DFT results

Within r2SCAN+rVV10, Chevrel-phase NdMo6Se8 is found to have a cell volume per atom of 20.6 A^3/atom.

Within r2SCAN, Fe2CoAl2B2 (Cmmm) is found to have a cell volume per atom of 9.8 A^3/atom.

zincblende InP (F-43m) was studied in HSE06, where its cell volume per atom equals 25.7 A^3/atom. In experiments on it, the volume is 25.03 Å³/atom (diffraction).

Within r2SCAN, Rh4Zn3Sb (Im-3m) is found to have a cell volume per atom of 14.2 A^3/atom.

TlSn2Se3 (P-3m1) was studied in r2SCAN+rVV10, where its cell volume per atom equals 27.1 A^3/atom.

Within r2SCAN, Ti6CrCo5 (Cmmm) is found to have a cell volume per atom of 13.3 A^3/atom.

Within r2SCAN+rVV10, Mg2TeS (R3m) is found to have a cell volume per atom of 27.6 A^3/atom.

Pt2ZrSn (Fm-3m) was studied in r2SCAN, where its cell volume per atom equals 18.3 A^3/atom.

Within HSE06+D3, Sb2Se3 (Pnma) is found to have a cell volume per atom of 25.6 A^3/atom. When it is measured, the volume is 27.09 Å³/atom (diffraction).

alpha-KNO3 (Pnma) was studied in HSE06, where its cell volume per atom equals 16.5 A^3/atom. In the lab, KNO3 (Pnma) shows a volume of 15.96 Å³/atom (298 K, diffraction).

CuMg2AlSe4 (I-4) was studied in r2SCAN+rVV10, where its cell volume per atom equals 23.6 A^3/atom.

Within r2SCAN+rVV10, NaCl-type LaTe is found to have a cell volume per atom of 33.7 A^3/atom. In experiments on it, the volume is 33.22 Å³/atom (diffraction).

SrMg3GeN4 (Cm) was studied in r2SCANh, where its cell volume per atom equals 13.0 A^3/atom.

SmAuAs2 (Pnma) was studied in r2SCAN, where its cell volume per atom equals 21.4 A^3/atom.

Cu2CdO4 (I41/amd) was studied in r2SCAN+U, where its cell volume per atom equals 12.2 A^3/atom.

BaHgIn (Imm2) was studied in r2SCAN+rVV10, where its cell volume per atom equals 31.3 A^3/atom.

Within HSE06, Bi2Ga2Al2O9 (Pbam) is found to have a cell volume per atom of 12.4 A^3/atom.

CdGaON (Pmc21) was studied in r2SCAN, where its cell volume per atom equals 13.7 A^3/atom.

1T-HfSe2 (P-3m1) was studied in r2SCAN+D4, where its cell volume per atom equals 25.7 A^3/atom.

Within r2SCAN, BaBiBS4 (P-1) is found to have a cell volume per atom of 25.5 A^3/atom. Experiment gives BaBiBS4 (C2/m) a volume of 24.76 Å³/atom (293 K, diffraction).

BiTaO4 (Pnna) was studied in HSE06+D3, where its cell volume per atom equals 13.5 A^3/atom. Experiment gives it a volume of 13.72 Å³/atom (diffraction).

Within r2SCAN+U, SrCr3(P2O7)2 (P2_1/c) is found to have a cell volume per atom of 12.4 A^3/atom.

CdSc2O2 (I4/mmm) was studied in r2SCAN, where its cell volume per atom equals 15.4 A^3/atom.

Fe5Ga3 (I4/mmm) was studied in r2SCAN, where its cell volume per atom equals 12.7 A^3/atom.

Within r2SCAN, La2Ti2O7 (Cmc21) is found to have a cell volume per atom of 12.7 A^3/atom. Experiment gives La2Ti2O7 (P21) a volume of 12.65 Å³/atom (diffraction).

La2ZnO4 (Pnma) was studied in r2SCAN, where its cell volume per atom equals 17.2 A^3/atom.

RbPt2S3 (R-3m) was studied in HSE06, where its cell volume per atom equals 24.7 A^3/atom.

Within r2SCAN, BeTe (F-43m) is found to have a cell volume per atom of 22.8 A^3/atom.

CaNiGa4 (Cmcm) was studied in r2SCAN, where its cell volume per atom equals 17.1 A^3/atom.

Within HSE06, Ta3O8 (Pmc2_1) is found to have a cell volume per atom of 13.4 A^3/atom. In experiments on Ta3O8 (Pmma), the volume is 13.02 Å³/atom (diffraction).

ZnIn3AsSe4 (P1) was studied in HSE06, where its cell volume per atom equals 28.3 A^3/atom.

La5RhGa2 (Pbam) was studied in r2SCAN+rVV10, where its cell volume per atom equals 29.0 A^3/atom.